{"compound": "Ga6Se5S", "space_group": "P3m1", "method": "r²SCAN+D3(BJ)", "bulk modulus [GPa]": 35}
{"compound": "Cu2Mg2Sr", "space_group": "I4/mmm", "method": "hybrid DFT (HSE06)", "bulk modulus [GPa]": 41}
{"compound": "Al4Pt3Ru", "space_group": "P4/mmm", "method": "DFT (r2SCAN)", "bulk modulus [GPa]": 211}
{"compound": "silver hexafluoroantimonate", "space_group": "Fm-3m", "method": "SevenNet-l3i5 (machine-learned potential)", "bulk modulus [GPa]": 18}
{"compound": "NbAlCo", "space_group": "P63/mmc", "method": "HSE12", "remark": "doubtful: a missing or small moment may come from starting with too little spin, or none", "bulk modulus [GPa]": 203}
{"compound": "AlGaIn2N4", "space_group": "P3m1", "method": "DFT-PBEsol", "bulk modulus [GPa]": 158}
{"compound": "hcp rubidium", "method": "DFT-PBEsol", "bulk modulus [GPa]": 3, "measured": "Rb (bcc (Rb-I), Im-3m): bulk modulus = 2.46 GPa (powder, 300 K, x-ray diffraction)"}
{"compound": "TiNb2WC4", "space_group": "R3m", "method": "PET-OMAD-S (machine-learned potential)", "bulk modulus [GPa]": 284}
{"compound": "NiTi2S4", "space_group": "C2/m", "method": "DFT (r2SCAN)", "bulk modulus [GPa]": 98}
{"compound": "PtAuBi2", "space_group": "P-3m1", "method": "DFT (LDA)", "bulk modulus [GPa]": 106}
{"compound": "CoPdRhZr", "space_group": "Pmmm", "method": "DFT (r2SCAN)", "bulk modulus [GPa]": 183}
{"compound": "CoTi3Hf3Sb2", "space_group": "P-62m", "method": "DFT-PBEsol", "bulk modulus [GPa]": 133}
{"compound": "FeCs3O4", "space_group": "I4/mmm", "method": "PET-OMat-S (machine-learned potential)", "bulk modulus [GPa]": 26}
{"compound": "Ni4PtFe2Mn", "space_group": "P4/mmm", "method": "DFT (LDA)", "bulk modulus [GPa]": 213}
{"compound": "MnTi2F9", "space_group": "P-3m1", "method": "DFT-PBEsol", "bulk modulus [GPa]": 90}
{"compound": "TiWIr6", "space_group": "P-6m2", "method": "SevenNet-0 (machine-learned potential)", "bulk modulus [GPa]": 316}